Simulation summary

With DFT (r2SCAN), we obtain for CuAu-I GaAlAs2 an elastic shear modulus of 46 GPa and a Young modulus of 115 GPa.
With DFT-PBEsol, we obtain for barium manganese oxide (BaMn2O3) [Immm] a maximum local moment m_max of 3.61 μB, a Js of 0.00 T and a lowest energy among non-FM spin configurations, referenced to FM of -223 meV per magnetic atom. In experiments on BaMn2O3 (Immm), the ordered moment is 4.7 μB (for Mn, roughly, at 3 K, by neutron diffraction, on a powder).
Calculations on a neutral missing gallium atom (VGa) in rhombohedral lanthanum gallate (gallium-rich environment) with DFT (r2SCAN) yield a formation energy of 9.07 eV.
With the study of a defect (r2SCAN, against HSE06's band edges), we obtain for beryllium replacing gallium (BeGa) in Ga4As3P [P-43m] an energy of formation of the defect with the Fermi energy at the gap centre, in the growth limit that favours it of -0.14 eV.
With DFT (r2SCAN), we obtain for the (130) surface of SrNiAl4 [Cmcm] (no spin) (remark: perhaps lowered by a distortion) a surface formation energy of 1.04 J m⁻².
Calculations on Sr3Tl2Sn intermetallic [Cmmm] with DFT (r2SCAN) yield a volume per atom of 33.5 Å^3/atom.
With DFT (r2SCAN), we obtain for ThAg8Al4 [I4/mmm] a formation energy per atom of -0.06 eV atom⁻¹.
With r2SCAN+rVV10, we obtain for SrMgAg2 intermetallic [Pnma] a mass per unit volume of 5.44 g/cm3, an E_hull (compound itself excluded from the hull) of 39 meV atom⁻¹, a cohesive energy per atom of 2.71 eV atom⁻¹ and a DOS at EF of 0.48 per eV per atom.
With r2SCAN+rVV10, we obtain for the (1 1 1) face of mercury cadmium chromium telluride (Hg3Cd8CrTe12) [P1] a surface formation energy of 0.40 J m⁻².
Calculations on calcium cadmium selenide (Ca2CdSe3) [Cc] with r2SCAN+rVV10 yield a calculated band-gap energy of 2.71 eV.
Calculations on BaCuSiTe3 [Pc] with DFT (r2SCAN) yield an electronic part of the relative permittivity at the r²SCAN level of 7.62.
With hybrid DFT (HSE06), we obtain for orthorhombic lanthanum tantalate a net spin moment of 0.00 μB per atom.
Calculations on a neutral missing nitrogen atom (VN) in scandium titanium nitride (Sc2Ti2N3) [C2/m] (nitrogen-rich environment) with DFT (r2SCAN) yield a formation energy of 4.73 eV.
Calculations on Ag16Hg8PtGe7O32 [P1] with hybrid DFT (HSE06) yield a calculated band-gap energy of 1.21 eV.
Calculations on the (113) surface of Y2InSn3 [Amm2] with DFT (r2SCAN) yield a surface formation energy of 0.83 J m⁻².
Calculations on ZnNiSi2O6 [C2/c] with r2SCAN+U yield an incompressibility of 109 GPa.
With the study of doping limits (r2SCAN, against HSE06's band edges), we obtain for barium yttrium copper selenide (BaYCuSe3) [Cmcm] an n-type Fermi-level limit below EC of 0.49 eV, a p-type doping limit relative to the valence band maximum of -0.46 eV and a lower of the two doping limits, each measured into the gap from its band edge of -0.46 eV.
With RPBE, we obtain for the (0 1 0) face of β-NbPd3 a H adsorption energy (RPBE) of -0.26 eV, a ΔE_ads(OH) at the RPBE level of -1.065 eV and an energy of adsorption of H minus that of OH using the Hammer–Hansen–Nørskov revised PBE (RPBE) functional of 0.81 eV.
Calculations on scheelite-type holmium orthovanadate with DFT (r2SCAN) yield an elastic shear modulus of 67 GPa and a Young modulus of 177 GPa.
With r2SCAN, against HSE06's band edges, we obtain for gallium replacing germanium (GaGe) in rutile germania [P42/mnm] a dopant acceptor level above the VBM of 0.66 eV and a depth of the defect's deepest level from the nearer band edge of 0.66 eV.
Calculations on La2Co intermetallic [C2/m] (species: O2) with r2SCAN+rVV10 yield an energy liberated on incorporation of O2 of 12.48 eV per molecule and an O2 uptake by weight in the first reaction step of 4.8 %.
With r2SCAN+rVV10, we obtain for the (0001) surface of hexagonal Sb2Te [P-3m1] a surface formation energy of 0.21 J m⁻².
Calculations on Sc2AgSi2 [P4/mbm] with DFT (r2SCAN) yield an incompressibility of 104 GPa.
Calculations on MnFe2Co3 [P4/mmm] with DFT (r2SCAN) yield a formation energy per atom of -0.23 eV atom⁻¹.
With PET-MAD, on structures that it relaxed and DFT didn't, we obtain for the (1 1 1) face of ScNi4Zn intermetallic [F-43m] (remark: on the Zn side of (111), with the saddle 0.71 eV below the gas) an activation energy for dissociative chemisorption of H2(g) (ML potential energies and geometries) of 0.00 eV.
With PET-OMAD, anharmonic (SCPH), on a structure that the potential relaxed and DFT didn't, we obtain for Ca3SbN [Pm-3m] (temperature: 300) a static ω_min in the supercell (SCPH, ML potential, T = 300 K) of 57 cm⁻¹, a static-limit frequency of the lowest-lying mode that doubles the unit cell, from SCPH at 300 K with a machine-learned force field of 72 cm⁻¹, a static ω(Γ) of the lowest optical mode, if IR-active, at T = 300 K (SCPH, MLIP) of 115 cm⁻¹, an anharmonicity score σ^A with quantum zero-point fluctuations at 300 K from SCPH using an MLIP of 0.20, a SCPH phonon free energy at 300 K using a machine learning interatomic potential of -9.4 meV atom⁻¹ and a SCPH stabilisation temperature with a machine-learned force field of 0.0 K.
Calculations on normal spinel magnesium aluminate with DFT (LDA) yield an elastic shear modulus of 104 GPa and a Young modulus of 265 GPa. As measured, it has a shear modulus of 108 GPa (spinel, single crystal, 298 K, Hill average from single-crystal elastic constants) and a Young's modulus of 275 GPa (spinel, ceramic, 298 K, grain size 50-200 um).
With DFT (r2SCAN), we obtain for ZrGa2 [Cmmm] an incompressibility of 109 GPa.
Calculations on the (0 1 1) face of Pr3Cu4Sn4 intermetallic [Immm] with DFT (r2SCAN) yield a r2SCAN energy change on adsorption of NH3 without dissociation of -0.99 eV.
Calculations on NiSe [P42/m] with r2SCAN+rVV10 yield a net spin moment of 0.00 μB per atom.
With r2SCAN+rVV10, harmonic, we obtain for Sr2MgBi2 intermetallic [Cmc21] a lowest optical phonon frequency ω_opt(Γ) in r2SCAN (< 0 if imaginary) of 47 cm⁻¹, a highest optical phonon frequency at the Gamma point calculated with r2SCAN without LO/TO splitting of 238 cm⁻¹, a minimum r2SCAN phonon frequency at cell-doubling zone-boundary points (negative if imaginary) of 17 cm⁻¹, a wavenumber of the largest imaginary mode at the r²SCAN level (written as negative, 0 if absent) of 0 cm⁻¹, a highest r2SCAN phonon frequency of 258 cm⁻¹ and an average phonon frequency (r2SCAN) of 109 cm⁻¹.
Calculations on SrPdF4 [I4/mcm] with DFT-PBEsol yield a mass per unit volume of 5.00 g/cm3 and an E_hull (compound itself excluded from the hull) of -7 meV atom⁻¹. Experiment gives SrPdF4 (I4/mcm) a density of 5 g/cm³ (KBrF4 type, X-ray).